the Au<sub>8</sub>PdMg<sub>2</sub> (110) surface (space group #12) (11.6 Å film) was studied in HSE06 hybrid DFT, where its theoretical band gap equals 0.0 eV.
Mn<sub>2</sub>WTa<sub>3</sub> (space group #123) was studied in MACE-MPA-0 (machine-learned potential), where its lowest zone-centre optic mode frequency (negative when imaginary) equals 76.44 cm-1.
A nanosheet of GeP (space group #166) (3 layers) was studied in HISS, where its theoretical minimum direct band gap equals 2.434 eV. Experiment gives bulk GeP (C2/m) a band gap of 0.9 eV.
Ti2Pd5Cu (space group I4/mmm) was studied in PBEsol+DMFT, where its theoretical band gap equals 0.0 eV.
Within r2SCAN+SOC, PdMoV<sub>2</sub> (space group #123) is found to have a volume of 14 Å³ per atom.
InCu<sub>3</sub>Ba (space group #107) was studied in PET-OMat-S (machine-learned potential), where its frequency of the highest optical mode at Γ in the computed cell equals 161.4 cm-1.
PdYAs (space group #129) was studied in r2SCAN meta-GGA, where its unit cell dimension a equals 4.125 angstrom and its lattice parameter c equals 6.950 angstrom.
Within r2SCAN+rVV10, a neutral H interstitial defect in ordered In<sub>0.5</sub>Ga<sub>0.5</sub>P<sub>0.75</sub>As<sub>0.25</sub> (space group #160) (48-atom cell, from the pure elements) (remark: doubtful: it includes the strain energy of another functional's geometry) is found to have an E<sub>f</sub> of 1.4 eV.
the Ba<sub>4</sub>SbTe<sub>2</sub>Cl (100) surface (space group #139) (13.7 Å film) was studied in MACE-MPA-0 (machine-learned potential), where its surface energy per unit area equals 0.2 J m⁻².
the Sn<sub>3</sub>Ni<sub>3</sub>Au (010) surface (space group #8) (10.0 Å film) was studied in EV93, where its near-Fermi-level density of states (DOS, window half-width ≈ 0.2 eV) equals 0.636 states/eV per atom.
Within DFT (PBEsol), the WHf<sub>2</sub>Si<sub>2</sub> (100) surface (space group #127) (6.6 Å film) is found to have a near-Fermi-level density of states (DOS, window half-width ≈ 0.2 eV) of 0.907 states/eV per atom.
A Mo substitutional on Si in ringwoodite (Mg<sub>2</sub>SiO<sub>4</sub>) (1 in 8) was studied in DD-r2SCANH, where its theoretical occupied-unoccupied gap equals 5.835 eV, its total spin magnetic moment of the cell equals 2 μ_B and its maximum spin magnetic moment on a single atom equals 1.211 μ_B.
Within PET-OMat-S (machine-learned potential), an As substitutional on Se (site 4 of 5) in Pt<sub>3</sub>HfSe<sub>5</sub>Te<sub>3</sub> (space group #156) (1 in 15) (remark: doubtful: it includes the strain energy of another functional's geometry) is found to have a substitution energy of 0.3 eV.
C substituting for Ge (next to 3 Si and 1 Sn) in SnGe2Si5 (space group Pm) (1 in 8) was studied in HSE06 hybrid DFT, where its theoretical maximum gap around the Fermi energy equals 0.617 eV and its theoretical occupied-unoccupied gap equals 0.617 eV.
Within r2SCAN meta-GGA, a neutral Ru vacancy (site 2 of 3) in Cu<sub>3</sub>CoRu<sub>3</sub>Ti<sub>5</sub> (space group #99) (48-atom cell, from the pure elements) is found to have an E<sub>f</sub> of 1.8 eV.
A neutral Hg vacancy in a sheet of HgSe (32-atom cell, Hg-rich) was studied in DFT (PBEsol), where its E<sub>f</sub> equals 1.2 eV.